crystal	symmetry	case	method	remark	result	measured
trigonal ordered Ga0.5Al0.5P	P3m1	-	GGA-PBEsol	-	ρ_calc 3.253 g cm⁻³; mean nearest-neighbour distance 2.358 Å; a-axis lattice constant 3.844 Å; lattice parameter c 6.328 Å; avg. NN distance at the P site (4 neighbors) 2.360 Å	-
MgHg2SeTe2	P3m1	-	GGA-PBE	-	ρ_calc 6.211 g cm⁻³; mean nearest-neighbour distance 2.745 Å; a-axis lattice constant 4.595 Å; lattice parameter c 11.11 Å; avg. NN distance at the Hg site (4 neighbors) 2.827 Å	-
spinel CdGa2O4	Fd-3m	-1% biaxial strain in the (001) plane	GGA-PBEsol	-	ρ_calc 6.554 g cm⁻³; mean nearest-neighbour distance 2.023 Å; smallest first-neighbour distance of gallium 2.005 Å; maximum distance from Ga to its first-shell neighbors 2.028 Å; out-of-plane strain ε_⊥ for the (001) orientation 1.538 %	unstrained CdGa2O4 (spinel, Fd-3m): density 6.62 g/cm³ (X-ray density)
rhombohedral SrAl2B2S7	R32	-	r²SCAN	-	ρ_calc 2.005 g cm⁻³; mean nearest-neighbour distance 1.992 Å; a-axis lattice constant 6.003 Å; lattice parameter c 30.86 Å; first-shell ⟨d⟩ at the S site 1.894 Å	-
Ga4O	P-43m	-	rev-vdW-DF2	-	ρ_calc 5.476 g cm⁻³; mean nearest-neighbour distance 2.033 Å; a-axis lattice constant 4.472 Å; avg. NN distance at the O site (4 neighbors) 2.033 Å	-
tetragonal YSc4BN6	P4mm	-	GGA-PBEsol	-	ρ_calc 4.425 g cm⁻³; mean nearest-neighbour distance 1.934 Å; a-axis lattice constant 3.224 Å; lattice parameter c 13.13 Å; avg. NN distance at the B site (6 neighbors) 2.029 Å	-
hexagonal ordered NbSe0.5S0.5	P-6m2	-	GGA-PBE	-	ρ_calc 7.365 g cm⁻³; mean nearest-neighbour distance 2.552 Å; a-axis lattice constant 3.353 Å; lattice parameter c 6.875 Å; avg. NN distance at the Nb site (7 neighbors) 2.678 Å	-
InGaAlSb3	Cm	-	GGA-PBE	-	ρ_calc 4.967 g cm⁻³; mean nearest-neighbour distance 2.721 Å; a-axis lattice constant 16.70 Å; cell length b 4.484 Å; lattice parameter c 10.71 Å; angle between the a and c axes of the conventional cell 105.8 °	-
orthorhombic YGa3N4	Cmmm	-	GGA-PBE	-	ρ_calc 6.623 g cm⁻³; mean nearest-neighbour distance 2.146 Å; a-axis lattice constant 6.334 Å; cell length b 8.712 Å; lattice parameter c 3.218 Å; avg. NN distance at the Ga site (6 neighbors) 2.203 Å	-
L12 MnPt3	Pm-3m	-	GGA-PBEsol	-	ρ_calc 18.30 g cm⁻³; mean nearest-neighbour distance 2.739 Å; a-axis lattice constant 3.873 Å; avg. NN distance at the Pt site (12 neighbors) 2.739 Å	a = 3.897 Å (diffraction)
L11 CoPt	-	-	GGA-PBE	-	ρ_calc 15.49 g cm⁻³; mean nearest-neighbour distance 2.657 Å; a-axis lattice constant 2.704 Å; lattice parameter c 12.90 Å; avg. NN distance at the Co site (12 neighbors) 2.681 Å	CoPt (P4/mmm): density 15.5 g/cm³ (equiatomic permanent-magnet alloy)
orthorhombic WVMo2O8	Pmmm	-	GGA-PBE	-	ρ_calc 7.020 g cm⁻³; mean nearest-neighbour distance 1.966 Å; a-axis lattice constant 2.758 Å; cell length b 6.872 Å; lattice parameter c 6.923 Å; avg. NN distance at the Mo site (6 neighbors) 2.026 Å	-
hexagonal WHfO4	P-6m2	-	PBE+D3(BJ)	-	ρ_calc 9.526 g cm⁻³; mean nearest-neighbour distance 2.087 Å; a-axis lattice constant 2.962 Å; lattice parameter c 9.781 Å; avg. NN distance at the Hf site (6 neighbors) 2.082 Å	-
trigonal PbMgSe2	P3m1	-	GGA-PBE	-	ρ_calc 4.898 g cm⁻³; mean nearest-neighbour distance 2.695 Å; a-axis lattice constant 4.332 Å; lattice parameter c 8.125 Å; avg. NN distance at the Mg site (4 neighbors) 2.624 Å	-
trigonal NbSnS2Se2	P3m1	-	PBE+D3(BJ)	-	ρ_calc 5.630 g cm⁻³; mean nearest-neighbour distance 2.584 Å; a-axis lattice constant 3.508 Å; lattice parameter c 12.00 Å; avg. NN distance at the Sn site (6 neighbors) 2.655 Å	-
orthorhombic NaAgS	Pnma	P = 2 GPa	GGA-PBE	-	ρ_calc 4.769 g cm⁻³; mean nearest-neighbour distance 2.673 Å; maximum distance from Na to its first-shell neighbors 3.181 Å; volume change -22.20 %	-
orthorhombic Sr2OF2	Cmmm	-	r²SCAN	-	ρ_calc 4.490 g cm⁻³; mean nearest-neighbour distance 2.470 Å; a-axis lattice constant 3.910 Å; cell length b 13.48 Å; lattice parameter c 3.217 Å; avg. NN distance at the F site (12 neighbors) 2.888 Å	-
zinc-blende VN	F-43m	-	r²SCAN	-	ρ_calc 5.025 g cm⁻³; mean nearest-neighbour distance 1.910 Å; a-axis lattice constant 4.411 Å; shortest interatomic distance involving V 1.910 Å	VN (B1 rock-salt, Fm-3m): density 6.102 g/cm³ (calculated from X-ray lattice constant)
cubic Ag3Fe	Fm-3m	-	GGA-PBE	-	ρ_calc 9.442 g cm⁻³; mean nearest-neighbour distance 2.788 Å; a-axis lattice constant 6.439 Å; avg. NN distance at the Ag site (8 neighbors) 2.788 Å	-
rhombohedral bismuth	R-3m	-	GGA-PBE	-	ρ_calc 9.438 g cm⁻³; mean nearest-neighbour distance 3.108 Å; a-axis lattice constant 4.584 Å; lattice parameter c 12.12 Å; avg. NN distance at the Bi site (6 neighbors) 3.344 Å	density 9.8 g/cm³ (native bismuth), a = 4.55, c = 11.862 Å (α, rhombohedral, hexagonal axes)
SrSnZr2O6	Pmm2	-	GGA-PBEsol	-	ρ_calc 5.654 g cm⁻³; mean nearest-neighbour distance 2.126 Å; a-axis lattice constant 4.074 Å; cell length b 8.237 Å; lattice parameter c 4.243 Å; avg. NN distance at the Sn site (4 neighbors) 2.342 Å	-
B20 NiSi	P213	+1% biaxial strain in the (001) plane	GGA-PBE	-	ρ_calc 6.197 g cm⁻³; mean nearest-neighbour distance 2.375 Å; smallest first-neighbour distance of silicon 2.375 Å; maximum distance from Si to its first-shell neighbors 2.468 Å; out-of-plane strain ε_⊥ for the (001) orientation -1.449 %	unstrained NiSi (Pnma): density 5.93 g/cm³
monoclinic Pb2LaTaO6	C2/m	-	GGA-PBE	-	ρ_calc 8.655 g cm⁻³; mean nearest-neighbour distance 2.146 Å; a-axis lattice constant 10.15 Å; cell length b 5.969 Å; lattice parameter c 6.300 Å; angle between the a and c axes of the conventional cell 123.4 °	-
hexagonal Tc2N	P6_3/mmc	-	GGA-PBE	-	ρ_calc 10.31 g cm⁻³; mean nearest-neighbour distance 2.141 Å; a-axis lattice constant 2.832 Å; lattice parameter c 9.725 Å; avg. NN distance at the Tc site (3 neighbors) 2.141 Å	-
monoclinic K4LiInF8	C2/m	-	GGA-PBE	-	ρ_calc 2.903 g cm⁻³; mean nearest-neighbour distance 2.241 Å; a-axis lattice constant 13.98 Å; cell length b 4.210 Å; lattice parameter c 8.812 Å; angle between the a and c axes of the conventional cell 108.4 °	-
L10 NiPt	P4/mmm	-	LDA	doubtful	ρ_calc 16.85 g cm⁻³	-
orthorhombic SnGeSi2Se8	Pmmm	-	GGA-PBEsol	-	ρ_calc 5.256 g cm⁻³; mean nearest-neighbour distance 2.491 Å; a-axis lattice constant 3.748 Å; cell length b 8.537 Å; lattice parameter c 8.682 Å; first-shell ⟨d⟩ at the Se site 2.598 Å	-
tetragonal WVO4	I-4m2	-	GGA-PBEsol	-	ρ_calc 8.083 g cm⁻³; mean nearest-neighbour distance 1.934 Å; a-axis lattice constant 3.869 Å; lattice parameter c 8.202 Å; avg. NN distance at the W site (6 neighbors) 1.967 Å	-
trigonal Ti3ZrNb2N6	P3m1	-	r²SCAN	-	ρ_calc 6.744 g cm⁻³; mean nearest-neighbour distance 2.156 Å; a-axis lattice constant 3.074 Å; lattice parameter c 15.18 Å; avg. NN distance at the Ti site (6 neighbors) 2.137 Å	-
rhombohedral Au2Cl3	R-3c	-	LDA	-	ρ_calc 7.764 g cm⁻³; mean nearest-neighbour distance 2.568 Å; a-axis lattice constant 6.614 Å; lattice parameter c 16.94 Å; avg. NN distance at the Au site (6 neighbors) 2.619 Å	-
As2GaAlN4	P3m1	-	GGA-PBE	-	ρ_calc 4.159 g cm⁻³; mean nearest-neighbour distance 1.934 Å; a-axis lattice constant 3.135 Å; lattice parameter c 14.19 Å; avg. NN distance at the As site (4 neighbors) 2.314 Å	-
trigonal ordered Mg0.5Zn0.5Te	P3m1	-	GGA-PBEsol	-	ρ_calc 4.673 g cm⁻³; mean nearest-neighbour distance 2.672 Å; a-axis lattice constant 4.402 Å; lattice parameter c 7.304 Å; avg. NN distance at the Te site (4 neighbors) 2.711 Å	-